BeMgSe2(11-20) surface (P3m1), 7.8 Å thick / DFT-r2SCAN / computed smallest direct gap: 3.722 eV
chalcopyrite GeN2Zn(110) surface, 8.0 Å thick / DFT-HSE06 / computed smallest direct gap: 2.699 eV [experiment: bulk GeN2Zn (orthorhombic, Pna21): band gap 3.3 eV]
half-Heusler AsCdNa(110) surface, 18.4 Å thick / r2SCAN+rVV10 / computed smallest direct gap: 0.336 eV
Al2NP(110) surface (Pmc21), 12.0 Å thick / DFT-HSE06 / computed smallest direct gap: 2.429 eV
PbSnTe2(11-20) surface (R-3m), 11.2 Å thick / DFT-HSE06 / computed smallest direct gap: 0.454 eV
AsCaPt(110) surface (Pmc21), 7.8 Å thick / EV93 / computed smallest direct gap: 0.281 eV
Ga3P2As (Cc) / HISS / computed smallest direct gap: 2.540 eV
S4ScTl5 (C2/m), two-dimensional crystal, 1-layer / DFT-HSE06 / computed smallest direct gap: 2.033 eV / hole mass (harmonic mean over directions): 0.282 m_e
BaCaPb (P4/nmm) / HISS / computed smallest direct gap: 0.810 eV
BaCd2Cs2Te4(010) surface (C2/m), 4.7 Å thick / HSE12 / computed smallest direct gap: 2.945 eV
KLiSbTl(11-20) surface (R3m), 9.4 Å thick / rSCAN / computed smallest direct gap: 0.811 eV
AgS2Sb(010) surface (Pnma), 9.6 Å thick / HSEsol+SOC / computed smallest direct gap: 2.276 eV [experiment: bulk AgS2Sb (miargyrite, monoclinic, Cc): band gap 1.72 eV (powder, diffuse reflectance spectroscopy)]
HfTe5 (Cm), two-dimensional crystal, 2L / DFT (LDA) (remark: doubtful: the gap is so narrow that the bands may be crossed or inverted) / computed smallest direct gap: 0.268 eV [experiment: bulk HfTe5 (Cmcm): band gap 0.01 eV (single crystal, 15 K, ARPES)]
GeSc2Te4(100) surface (I-4m2), 11.6 Å thick / HSEsol / computed smallest direct gap: 1.347 eV
S2Ti (P63mc), two-dimensional crystal, 1-layer / optPBE-vdW (remark: doubtful: the gap is so narrow that the bands may be crossed or inverted) / computed smallest direct gap: 0.435 eV
YAlN2 (Pna21), (010) surface, 3.5 Å film / sX-LDA / computed smallest direct gap: 2.127 eV